Within PBEsol, In4Al2As3Sb3 (space group P3m1) is found to have a volume of 30 Å³ per atom.

Within revTPSS, NbAsP (space group Cm) (remark: doubtful: the average over energy may be far from the value at the Fermi level itself, and can even change the other way) is found to have a density of states within about 0.4 eV of the Fermi level of 0.146 states/eV per atom.

An atomically thin sheet of platinum diselenide (uniaxially strained in-plane by -2.4%, normal to a shortest lattice vector) was studied in HSE06, where its ionization potential equals 6.0 eV.

LaZn2SnAs (space group P4/nmm) was studied in PET-OMat-S (machine-learned potential), where its shear modulus (Hill average) equals 7.40 GPa, its Young's modulus (Hill average) equals 21.35 GPa, its elastic constant C11 equals 72.38 GPa, its elastic constant C12 equals 67.18 GPa, its elastic constant C13 equals 46.44 GPa and its elastic constant C33 equals 87.48 GPa.

Within r²SCAN0, Rb2Mg8YLuSb8 (space group C2/m) (+2% biaxial strain in the (001) plane) is found to have a calculated smallest direct gap of 1.800 eV.

Within r2SCAN, CaPbPBr (space group Pmm2) is found to have a volume of 39 Å³ per atom.

Experiment gives NbGa3 (I4/mmm) a volume of 15.69 Å³/atom (diffraction). Within PBEsol, D022 NbGa3 is found to have a volume of 16 Å³ per atom.

strontium diazenide (space group I4/mmm) was studied in rev-vdW-DF2, where its volume equals 15 Å³ per atom.

In the lab, SiC (6H, P63mc) shows a band gap of 3.0 eV (indirect). 51R-silicon carbide was studied in PBE0+D3(BJ)-ATM, where its calculated band gap equals 3.6 eV.

Within PBEsol, SrCaCd4As4 (space group C2/m) (remark: without LO-TO splitting) is found to have a highest zone-center phonon frequency of 189 cm⁻¹.

Within r2SCAN, Ba3Ti2SnO9 (space group Cmmm) (at 10 GPa) (remark: doubtful) is found to have a mean electron effective mass of 1.96 electron masses.

NiAg (space group Cmmm) was studied in r2SCAN (remark: doubtful), where its density of states within about 0.2 eV of the Fermi level equals 0.878 states/eV per atom and its spin polarisation near the Fermi level equals -60.79 %.

Within rev-vdW-DF2, WMoTe4 (space group P-6m2) is found to have a formation energy of -0.2 eV per atom.

Ti4NbN5 (space group R-3m) (uniaxial strain ε = +3% along [0001]) was studied in GFN1-xTB (tight binding), where its energy relative to the unstrained cell equals 6.434 meV/atom and its uniaxial stress, positive in tension equals 7.498 GPa.

Within PBE+D3(BJ), γ-indium monoselenide (under uniaxial strain of +2.25% in the [11-20] direction, other dimensions fixed) is found to have a mean distance to the nearest neighbour of 2.667 Å, a shortest distance from In to its first shell of neighbours of 2.666 Å and a longest distance from In to its first shell of neighbours of 2.801 Å.

Experiment gives SiO2 (P6222) a volume of 13.23 Å³/atom (diffraction). Within PBE, SiO2 (space group P6222) is found to have a volume of 14 Å³ per atom.

Within PBE, Fe6GaBi (space group P-6m2) (spins ferromagnetic) is found to have a net magnetic moment of 1.6 μB per atom.

CuAu-ordered Ga2PAs (uniaxial strain ε = +1% along [001]) was studied in PBE+D3(BJ), where its energy relative to the unstrained cell equals 0.586 meV/atom and its uniaxial stress, positive in tension equals 0.875 GPa.

Within r2SCAN, an atomically thin sheet of aluminum nitride is found to have an electron affinity of 2.1 eV.

Mg3GeO4 (space group C2/m) was studied in rev-vdW-DF2, where its formation energy equals -2.2 eV per atom.

Within r2SCAN, TiMo (space group Pm-3m) (remark: doubtful: it includes the strain energy of another functional's geometry) is found to have an energy relative to the Cmme structure of -3.87 meV/atom.

AlGa3N4 (space group Pm-3m) was studied in SevenNet-0 (machine-learned potential), where its volume equals 9 Å³ per atom.

Measurements on unstrained Sn (α, Fd-3m) find a band gap of 0.0 eV (0 K). Within LDA (VWN)+SOC, alpha-Sn (space group Fd-3m) (+1.6% uniaxial strain along [001]) is found to have a calculated band gap of 0.0 eV.

Within MACE-MPA-0 (machine-learned potential), CoPtCu (space group P3m1) ((0001) plane strained biaxially by -0.8%) is found to have an energy relative to the unstrained cell of 2.064 meV/atom and a mean in-plane stress, positive in tension of -3.179 GPa.